{"compound": "monoclinic ordered CdS0.375Se0.625", "space_group": "P2/m, No. 10", "method": "TPSS", "remark": "doubtful: it includes the strain energy of another functional's geometry", "ΔH_f [eV per atom]": -0.5}
{"compound": "NaBiSe2", "space_group": "P4/mmm", "method": "r2SCAN", "atomic volume [A^3/atom]": 26}
{"compound": "hexagonal CoNb3S6", "space_group": "P6322, No. 182", "method": "GFN1-xTB (tight binding)", "atomic volume [A^3/atom]": 15}
{"compound": "orthorhombic VWO4", "space_group": "Cmmm, No. 65", "system": "5 GPa", "method": "PBEsol", "atomic volume [A^3/atom]": 10}
{"compound": "fluorite MgF2", "space_group": "Fm-3m", "method": "BLYP", "incompressibility [GPa]": 115, "experiment": "MgF2 (rutile, P42/mnm): bulk modulus = 100.93 GPa (polycrystal, 298 K, adiabatic, ultrasonic pulse)"}
{"compound": "HfSSe", "system": "two-dimensional structure, +0.75% equibiaxial in-plane strain", "method": "LDA", "directional harmonic mean hole mass ⟨1/m_h*⟩⁻¹ [m0]": 0.185, "strain energy [meV per atom]": 1.078, "average in-plane stress (tensile positive) [N/m]": 0.686}
{"compound": "monoclinic GeSiN2O", "space_group": "Cm, No. 8", "system": "-1% biaxial strain parallel to (001)", "method": "HSE06@PBE", "computed energy band gap [eV]": 5.3}
{"compound": "LaYAl2O6", "space_group": "P4/mmm", "method": "r2SCAN", "electron effective mass m* [m0]": 0.52}
{"compound": "hexagonal TiNbN2", "space_group": "P-6m2, No. 187", "method": "LDA", "density of electronic states g(E) within roughly 0.2 eV on either side of the Fermi level [states/eV per atom]": 0.470, "⟨v_F⟩ [10⁵ m/s]": 3.608}
{"compound": "TiMoSeS", "space_group": "P3m1", "system": "+1.5% uniaxial strain along [11-20]", "method": "LDA", "density of electronic states g(E) within roughly 0.2 eV on either side of the Fermi level [states/eV per atom]": 0.677, "⟨v_F⟩ [10⁵ m/s]": 3.840, "strain energy [meV per atom]": 2.010, "applied uniaxial stress (σ > 0 for tension) [GPa]": 2.735}
{"compound": "rhombohedral Hf5AlSiC3", "space_group": "R3m, No. 160", "method": "PBEsol", "ΔH_f [eV per atom]": -0.9}
{"compound": "tetragonal Mg2CdZnO4", "space_group": "P4/mmm, No. 123", "method": "MACE-MPA-0 (machine-learned potential)", "elastic constant C44 [GPa]": 77.56}
{"compound": "alpha-elemental tin", "system": "ε = +1.6% along [001], all other strain components zero", "method": "PBE", "remark": "without LO-TO splitting", "highest Γ-point phonon frequency [1/cm]": 179, "experiment": "Sn (alpha (diamond cubic), Fd-3m): highest zone-centre phonon = 196.7 cm⁻¹ (film, 300 K, Raman mapping)"}
{"compound": "orthorhombic ordered Na0.75Rb0.25F", "space_group": "Cmmm, No. 65", "method": "PET-MAD-S 1.6 (machine-learned potential)", "G_VRH [GPa]": 16.39, "polycrystalline Young's modulus (Hill) [GPa]": 43.49}
{"compound": "rhombohedral ordered Ge0.2Si0.8", "space_group": "R3m, No. 160", "system": "sheared by +2.25% between the [11-20] and [1-100] axes", "method": "PBEsol", "average nearest-neighbor distance [Å]": 2.356, "minimum first-shell distance around Ge [Å]": 2.373, "distance from Ge to its farthest first-shell neighbor [Å]": 2.401}
{"compound": "beta-brass (CuZn)", "space_group": "Pm-3m, No. 221", "method": "LDA", "density of electronic states g(E) within roughly 0.2 eV on either side of the Fermi level [states/eV per atom]": 0.236, "⟨v_F⟩ [10⁵ m/s]": 13.70}